Computed values

Crystal	Space group	System	expt.	Method	Result
triclinic WMoTeSe3	P1, No. 1	+2% uniaxial strain along [001]	-	LDA	effective mass of electrons 0.64 m₀
trigonal Mo2PtCo	P3m1, No. 156	-	-	MACE-MPA-0 (machine-learned potential)	cell volume per atom 14.4 Å3/atom
monoclinic Ce3ZrO8	C2/c, No. 15	+3.6% biaxial strain in the (010) plane, other dimensions held	-	PBEsol	average nearest-neighbour interatomic distance 2.194 angstrom; shortest bond length from O to its first coordination sphere 2.079 angstrom; longest O bond length in the first coordination shell 2.917 angstrom
Hg2AsI	R3m	-	-	PBEsol	electronic DOS in a window of about ±0.2 eV centered on the Fermi energy 0.092 states/eV per atom
monoclinic Cs3BrI2	C2/m, No. 12	at 3 GPa	-	PBEsol	cell volume per atom 37.4 Å3/atom
Mo3Ag	P2/m	-	-	EAM (force field)	incompressibility 198 GPa
tetragonal MgCr2O4	I41/amd, No. 141	-	MgCr2O4 (Fd-3m): bulk modulus = 189.6 GPa (with its pressure derivative fixed at 4, by X-ray diffraction, on a single crystal)	PBEsol	incompressibility 180 GPa
trigonal TaNbCN	P3m1, No. 156	-0.5% uniaxial strain along [1-100]	-	PET-OMAD-S (machine-learned potential)	cell volume per atom 10.9 Å3/atom